First-principles data

formula	symmetry	system	experiment	method	atomic volume [Å³/atom]
Ge1 Na1 Sb1	P63mc, hexagonal	-	-	r2SCAN	27.8
B4 Fe2 Mo1	Immm, orthorhombic	+1% biaxial strain in the (001) plane	unstrained B4 Fe2 Mo1 (Immm): volume = 8.47 Å³/atom (diffraction)	PBEsol	8.2
Ag1 Po2 Y1	R-3m, rhombohedral	-	-	TM	30.3
TaNbSi3C5	P3m1	-1% uniaxial strain along [1-100]	-	BEEF-vdW	12.0
Al4 Br6 C1 O1	R3m, rhombohedral	-	-	rVV10	29.5
copper iron sulfide	I-4, tetragonal	+4.5% uniaxial strain along [001]	unstrained CuFeS2 (I-42d): volume = 18.22 Å³/atom (diffraction)	SevenNet-0 (machine-learned potential)	18.1
Cu1 Mn1 Na1 Se2	Cm, monoclinic	+1.6% biaxial strain in the (001) plane	-	MACE-MPA-0 (machine-learned potential)	21.9
SrMnBi2	I-4m2	at 1.5 GPa	SrMnBi2 (I4/mmm) at ambient pressure: volume = 30.32 Å³/atom (diffraction)	PBEsol	27.3
ordered Hg0.75Zn0.25S	Amm2, orthorhombic	-	-	PBEsol	23.8
Fe1 Zn13	C2/m, monoclinic	-	volume = 14.66 Å³/atom (293 K, diffraction)	PBEsol	13.7
Ga3 Ti1 V2	Cmmm, orthorhombic	-	-	MACE-MPA-0 (machine-learned potential)	14.6
ZnCdTeSe	P4/mmm	-	-	PBEsol	22.6